| Compound | Space group | Case | Method | Remark | Result | experiment |
|---|---|---|---|---|---|---|
| beta′-NbRu | - | +1% uniaxial deformation along [110], cell otherwise fixed | r2SCAN | - | density of states within about 0.2 eV of the Fermi level 1.079 states/eV per atom; mean Fermi velocity 4.891 10⁵ m/s | - |
| Ba₆In₅N | R3̄c, No. 167 | -3.6% equibiaxial strain in (112̄0) | PBE | - | volume 35.4 Å³/atom | unstrained Ba6In5N (R-3c): volume = 35.98 Å³/atom (293 K, diffraction) |
| BN | - | isolated sheet | r2SCAN+rVV10 | - | computed band gap 5.18 eV | - |
| 2H delafossite AgAlO₂ | - | +1.5% equibiaxial strain in (0001) | r2SCAN | - | mean electron mass 0.53 m_e | - |
| MnZnS2 | Cm | - | PW91 | - | mean electron mass 1.24 m_e | - |
| hexagonal ZnTiO₃ | - | - | LDA | - | static permittivity 24.4 | static permittivity = 19 (ilmenite, ceramic, microwave, 10 GHz) |
| IrSbSe | Pca21 | - | PBEsol | - | computed band gap 0.80 eV | - |
| thenardite (Na₂SO₄) | Fddd, No. 70 | +4.5% equibiaxial strain in (001) | HSE06 | - | computed band gap 6.66 eV | - |
| rutile TiO₂ | P4₂/mnm, No. 136 | - | PBEsol+U | - | computed band gap 2.14 eV | band gap = 3.0 eV (rutile) |
| SnGe3O8 | C2/m | - | RPBE | - | mean electron mass 0.24 m_e | - |
| TlCN₂ | P6₃/mmc, No. 194 | - | PET-OMAD-S (machine-learned potential) | - | lowest optical phonon at the zone centre (negative if imaginary) 27.94 cm⁻¹ | - |
| Ga₂AlPAs₂ | Imm2, No. 44 | - | LDA | - | lowest optical phonon at the zone centre (negative if imaginary) 77.48 cm⁻¹ | - |
| WO3 | Im-3 | - | PBEsol | - | computed band gap 0.45 eV | WO3 (monoclinic I (γ), P21/c): band gap = 2.71 eV (quasi-cubic-like crystals, nearly equal {002}, {200}, {020} facets) |
| ordered NbAs₀.₅P₀.₅ | Cm, No. 8 | uniaxially strained by +2% along [100] | PBE | - | volume 17.0 Å³/atom | - |
| Li₂PbSn | P4/mmm, No. 123 | - | MACE-MPA-0 (machine-learned potential) | - | energy of formation -0.29 eV/atom | - |
| 1T-HfSe₂ | P3̄m1, No. 164 | -1.5% equibiaxial strain in (0001) | PET-OMat-S+D3(BJ) (machine-learned potential) | - | energy relative to the unstrained cell 4.870 meV/atom; mean in-plane stress, positive in tension -2.115 GPa | - |
| Fe₃Co₄Ni₂Si₃ | P3̄m1, No. 164 | - | r2SCAN+rVV10 | - | net moment 1.28 μB/atom | - |
| InPS₄ | I4̄, No. 82 | +1% equibiaxial strain in (001) | LDA | - | computed band gap 2.15 eV | unstrained InPS4 (I-4): band gap = 3.44 eV |
| ScGe₂SbTe₅ | P3m1, No. 156 | - | LDA (VWN) | - | computed band gap 0.45 eV | - |
| rocksalt GeSe | - | - | LDA | - | shear modulus (Hill average) 52.37 GPa; Young's modulus (Hill average) 126.0 GPa; elastic constant C11 198.3 GPa; elastic constant C12 6.75 GPa; elastic constant C44 34.12 GPa; Poisson's ratio (Hill average) 0.203 | - |
| GeTe | Pnma, No. 62 | - | AM05 | doubtful: it includes the strain energy of another functional's geometry | energy relative to the R3m structure 14.86 meV/atom | - |
| YCo₄Ni | P6̄m2, No. 187 | - | SevenNet-0 (machine-learned potential) | - | bulk modulus 148 GPa | - |
| HfSnS₄ | P3̄m1, No. 164 | - | GW (G0W0 from LDA) | - | computed smallest direct gap 2.529 eV | - |
| AuGaPAs | R3m, No. 160 | - | PBE | - | density of states within about 0.2 eV of the Fermi level 0.402 states/eV per atom; mean Fermi velocity 6.078 10⁵ m/s | - |